Computed values

When Li2MnN2H2 (Ibam, orthorhombic) is calculated with r2SCAN+rVV10, the net spin moment is 0.00 Bohr magnetons per atom.
When Ca2CuOsO6 (P21/c, monoclinic) is calculated with DFT (r2SCAN), the net spin moment is 0.10 Bohr magnetons per atom.
We ran DFT (r2SCAN) on Na2Li2PbO4 (C2, monoclinic) and found that its net spin moment is 0.00 Bohr magnetons per atom.
When Ra2MgSi2O7 (P-421m, tetragonal) is calculated with DFT (r2SCAN), the net spin moment is 0.00 Bohr magnetons per atom.
When Rb2NiPdF6 (I4/mmm, tetragonal) is calculated with hybrid DFT (HSE06), the net spin moment is 0.00 Bohr magnetons per atom.
When VO(AsO4) (P4/n, tetragonal) is calculated with r2SCAN+U+rVV10, the net spin moment is 0.00 Bohr magnetons per atom.
We ran DFT (r2SCAN) on half-Heusler TbNiSb (remark: 4f moments left out) and found that its net spin moment is 0.00 Bohr magnetons per atom.
When Fe5SiB2 (I4/mcm, tetragonal) is calculated with DFT (PBE), the net spin moment is 1.09 Bohr magnetons per atom. When it is measured, the saturation moment per atom is 1.169 μB (tetragonal Cr5B3-type, powder, 10 K, M(H) magnetisation).
We ran DFT (PBE) on UZn3P3 (P63/mmc, hexagonal) and found that its net spin moment is 0.42 Bohr magnetons per atom.
We ran DFT (r2SCAN) on Cs2ThI3Cl3 (R3m, rhombohedral) and found that its net spin moment is 0.00 Bohr magnetons per atom.
We ran DFT (PBE) on AlCrO3 (R-3) and found that its net spin moment is 0.00 Bohr magnetons per atom.
When Sr4Cu3GaO8 (I4/mmm, tetragonal) is calculated with DFT (r2SCAN), the net spin moment is 0.00 Bohr magnetons per atom.
When CaCl2 (Fm-3m, cubic) is calculated with vdW-DF-cx, the net spin moment is 0.00 Bohr magnetons per atom.
We ran r2SCAN+rVV10 on LaIBr2 (Cmcm, orthorhombic) and found that its net spin moment is 0.00 Bohr magnetons per atom.
When Os4Pd2P3 (I4/mmm, tetragonal) is calculated with DFT (r2SCAN), the net spin moment is 0.00 Bohr magnetons per atom.
We ran DFT (r2SCAN) on Zr4NiAg (I422, tetragonal) and found that its net spin moment is 0.00 Bohr magnetons per atom.